First-principles data

According to DFT (PBE), LiTaO3 (R-3c) (remark: doubtful) has an average electron effective mass of 0.64 mₑ.
At the hybrid DFT (HSE06) level, alpha-germanium selenide (Pnma) shows a theoretical energy gap of 1.43 eV. Experimentally, GeSe (Pnma) has a band gap of 1.0 eV (single crystal, optical absorption).
According to DFT (LDA), In4GeTe7 (P-3m1) has a V/N of 28.9 Å3/atom.
According to PW91, Co3 Ni3 Pt2 (P-4m2) has a DOS near EF (about ±0.2 eV) of 1.209 states/eV per atom, a degree of spin polarisation around EF of -69.23 % and a highest spin moment of any atom of 1.790 μB.
At the hybrid DFT (HSE06) level, Fe2 Ge1 O4 (Fd-3m) (P = 6 GPa) shows a highest spin moment of any atom of 3.473 μB. Experimentally, Fe2 Ge1 O4 (Fd-3m) at ambient pressure has an ordered moment of 4.05 μB (for Fe, 1.8 K, neutron powder diffraction).
At the PET-MAD-S 1.6 (machine-learned potential) level, a nanosheet of S1 Se3 Ta2 shows an enthalpy of formation of -0.96 eV per atom.
According to DFT (LDA), C2 Ge2 Si3 Sn1 (Pmm2) (+1.5% [010] uniaxial strain, lateral dimensions fixed) has a DOS near EF (about ±0.2 eV) of 0.237 states/eV per atom.
According to DFT (PBE), defect chalcopyrite mercury thiogallate has a V/N of 23.9 Å3/atom. In the lab, it shows a volume of 22.21 Å³/atom (diffraction).
At the PBE0@PBE level, a nanosheet of S1 Sb4 Se5 (uniaxially strained in-plane by +0.8%, normal to a shortest lattice vector) shows a theoretical energy gap of 2.14 eV.
According to DFT (PBE), N2 Ti1 V1 W2 (C222_1) (under biaxial strain of -1% in the (001) plane) has a V/N of 11.5 Å3/atom.
According to DFT (PBE), CoAuGeSi (Pmn21) (-1.2% biaxial strain in the (010) plane) has a theoretical energy gap of 0.00 eV.
At the DFT (PBEsol) level, Al1 Ga1 N6 Sc4 (C2/m) shows an average electron effective mass of 0.34 mₑ.
According to DFT (PBE), PdSe2 (Pa-3) (-0.5% biaxial strain in the (111) plane) has a DOS near EF (about ±0.4 eV) of 0.561 states/eV per atom, a strain energy of 0.341 meV atom⁻¹ and a mean biaxial stress (tension positive) of -0.522 GPa.
According to PET-OMat-S (machine-learned potential), Mo7CrN8 (Cm) has an enthalpy of formation of -0.49 eV per atom.
At the DFT (r2SCAN) level, a nanosheet of Hf1 O1 Se1 (biaxially strained in plane by +1%) shows a strain energy of 3.238 meV atom⁻¹ and a mean in-plane stress (σxx + σyy)/2 (negative in compression) of 1.597 N/m.
According to DFT (PBEsol), Co1 Fe1 (R-3m) has a magnetic moment of 2.06 μ_B/atom. When Co1 Fe1 (CuZn type, Pm-3m) is measured, the saturation moment per atom is 2.35 μB (0 K, ordered state).